{"compound": "BeCuGaS3", "space_group": "Cm", "method": "HSE06", "formation energy from the elements [eV/atom]": -0.86}
{"compound": "KSe4S4", "space_group": "I-4", "method": "HSE06", "remark": "doubtful: the cell and its end members may not have kept one structure", "alloy formation enthalpy from the I-4m2 parent compounds KS8 and KSe8 [meV per atom]": 22.65}
{"compound": "Mo2C", "space_group": "P-3m1", "method": "PBEsol", "density of electronic states g(E) within roughly 0.2 eV on either side of the Fermi level [states/eV per atom]": 0.472, "average vF [10⁵ m/s]": 6.392, "free-carrier plasma energy averaged over all directions [eV]": 6.574, "ab-plane unscreened plasma frequency [eV]": 6.040, "free-carrier plasma energy in the c direction [eV]": 7.529, "orientationally averaged ρλ figure of merit [10⁻¹⁶ Ω m²]": 7.736}
{"compound": "AgF2H", "space_group": "P6_3/mmc", "method": "PBEsol", "low-frequency dielectric constant": 8.2}
{"compound": "CsBrCl2", "space_group": "P63/mmc", "method": "HSE06", "theoretical bandgap energy [eV]": 3.88}
{"compound": "MgSiO3 ilmenite", "experimental value": "volume 8.75 Å³/atom (diffraction)", "method": "PBEsol", "cell volume per atom [Å^3/atom]": 8.8}
{"compound": "PdNO2Br6", "space_group": "Cmmm", "system": "at 1.5 GPa", "method": "r2SCAN+D3(BJ)", "density of electronic states g(E) within roughly 0.2 eV on either side of the Fermi level [states/eV per atom]": 0.737}
{"compound": "Fr2KYI6", "space_group": "Fm-3m", "method": "LDA", "cell volume per atom [Å^3/atom]": 45.8}
{"compound": "Y3InO", "space_group": "Pm-3m", "method": "HISS", "density of electronic states g(E) within roughly 0.2 eV on either side of the Fermi level [states/eV per atom]": 0.548, "G_VRH [GPa]": 50.75, "VRH-averaged elastic modulus E [GPa]": 127.8, "elastic constant C11 [GPa]": 148.3, "elastic constant C12 [GPa]": 58.48, "elastic constant C44 [GPa]": 55.09}
{"compound": "Ba5Ta4O15", "space_group": "P-3m1", "system": "+1% equibiaxial strain in (0001)", "method": "r2SCAN", "wavenumber of the lowest-lying optical phonon at the Brillouin zone centre (negative if imaginary) [cm^-1]": 61.37, "⟨ε∞⟩": 4.377, "orientationally averaged refractive index in the long-wavelength limit": 2.092, "linear birefringence (e-ray index minus o-ray index)": -0.118}
{"compound": "NaLi2BiI6", "space_group": "R3", "system": "+1.5% biaxial strain in the (0001) plane", "method": "HSE06", "theoretical bandgap energy [eV]": 3.44}
{"compound": "LaAuAl", "space_group": "C2/m", "method": "PBEsol", "remark": "without LO-TO splitting", "highest-frequency Γ mode without LO–TO splitting [cm^-1]": 293}
{"compound": "In2GaB6", "space_group": "R-3m", "method": "LDA", "wavenumber of the lowest-lying optical phonon at the Brillouin zone centre (negative if imaginary) [cm^-1]": -47.51}
{"compound": "V6RuCo", "space_group": "Pm-3", "method": "PBEsol", "bulk resistivity at room temperature [uOhm cm]": 31.7}
{"compound": "Na3Sr3AsSb2", "space_group": "P-62m", "method": "RS-DDH", "theoretical bandgap energy [eV]": 1.68}
{"compound": "Cu5SnSi", "space_group": "P4/mmm", "method": "r2SCAN", "cell volume per atom [Å^3/atom]": 13.9}